Calculated properties

WRu2Pt (Cmcm) / hybrid DFT (HSE06) / calculated band gap 0.00 eV
tetragonal MgAg₂TiS₄ (I4̄), (100) facet, slab thickness = 5.6 Å / DFT (r2SCAN) / calculated band gap 2.00 eV
hexagonal KYO₂ (P6₃/mmc) / hybrid DFT (HSE06) / calculated band gap 5.71 eV
tetragonal La₃ZnIn₂ (P4/mmm), (101) facet, slab thickness = 10.8 Å / MS-B86bl / calculated band gap 0.00 eV
trigonal TiSi₃O₈ (P3m1) / BEEF-vdW / calculated band gap 4.32 eV
orthorhombic NbCoP (Pnma), (100) facet, slab thickness = 9.1 Å / HSEsol / calculated band gap 0.00 eV
rhombohedral MgZr₃Rh₄ (R3̄m), (112̄0) facet, slab thickness = 9.1 Å / HSE03 / calculated band gap 0.00 eV
trigonal Ac₂SiBr₂ (P3̄m1), two-dimensional crystal, 1-layer / r2SCAN+D3(BJ)-ATM / calculated band gap 0.73 eV
tetragonal Ti₄NbRu₅ (P4/mmm), (110) facet, slab thickness = 8.7 Å / hybrid DFT (HSE06) / calculated band gap 0.00 eV
monoclinic Ba₂HgPSb (P2₁/m) / hybrid DFT (HSE06) / calculated band gap 0.77 eV
CoNiCu3Al5 (P4mm), (110) surface, 6.2 Å film / DFT (r2SCAN) / calculated band gap 0.00 eV
RhPd (P3m1) / rMGGAC / calculated band gap 0.00 eV
orthorhombic HfNiGe (Pnma), (100) facet, slab thickness = 12.9 Å / hybrid DFT (HSE06) / calculated band gap 0.00 eV
monoclinic Sb₂Se₃ (P2₁/c), two-dimensional crystal, 1-layer / HSE06+D3(BJ) / calculated band gap 2.00 eV; vs lab value: bulk Sb2Se3 (orthorhombic, Pnma): band gap = 1.2 eV
tetragonal Sn₄S₅ (I4/m), (001) facet, slab thickness = 8.3 Å / hybrid DFT (HSE06) / calculated band gap 0.00 eV
tetragonal ordered HfTaTe₀.₇₅Se₀.₂₅ (I4mm) / r2SCAN+D3(BJ) / calculated band gap 0.00 eV
Pd₅Sn, (110) slab, parent-cubic {111} orientation, thickness of about 9 Å, with replacement of the outermost palladium by platinum / hybrid DFT (HSE06) / calculated band gap 0.00 eV
hexagonal Ti₃Co₂Au₃ (P6̄2m), (101̄0) facet, slab thickness = 5.9 Å / DFT-LDA / calculated band gap 0.00 eV
perovskite YRuO₃, (001) facet, slab thickness = 5.1 Å / hybrid DFT (HSE06) / calculated band gap 1.79 eV; vs lab value: bulk YRuO3 (Pnma): band gap = 0.07 eV (temperature dependence of resistivity)
monoclinic GeSi₂O₆ (C2/c), (001) facet, slab thickness = 9.0 Å / DFT (PBEsol) / calculated band gap 2.30 eV
monoclinic B₅P₂AsSb₂ (C2), (100) facet, slab thickness = 15.3 Å / DFT (PBEsol) / calculated band gap 0.36 eV
monoclinic Ag₄Al₃ (C2/m) / DFT (PBEsol) / calculated band gap 0.00 eV
Zr₆Ga₂Al, (101̄0) slab, ~13 Å thick, indexed on the ordered crystal's axes, outermost Ga replaced by Zn / hybrid DFT (HSE06) / calculated band gap 0.00 eV
rhombohedral ordered Ta₀.₅Nb₀.₅C (R3m), (112̄0) facet, slab thickness = 9.3 Å / hybrid DFT (HSE06) / calculated band gap 0.00 eV
orthorhombic BaZnO₂ (Pna2₁) / hybrid DFT (HSE06) / calculated band gap 3.82 eV
tetragonal ordered Mg₀.₂₅Cd₀.₅Zn₀.₂₅S (P4̄2m) / HSE03 / calculated band gap 2.63 eV
trigonal TlNO₂ (P3₁21) / HSE12s / calculated band gap 3.46 eV
Au2AgZn (P4/mmm), (110) surface, 4.2 Å film / r2SCAN+SOC / calculated band gap 0.00 eV
K2PbSeTe (P21/m), (010) surface, 11.3 Å film / HSEsol / calculated band gap 1.90 eV
orthorhombic AgCu₅ (Cmmm), (100) facet, slab thickness = 10.9 Å / HISS / calculated band gap 0.00 eV
tetragonal SrNiGe₃ (I4mm) / TM / calculated band gap 0.00 eV
Mg2PtAl (P63/mmc), (0001) surface, 12.9 Å film / HSE12 / calculated band gap 0.00 eV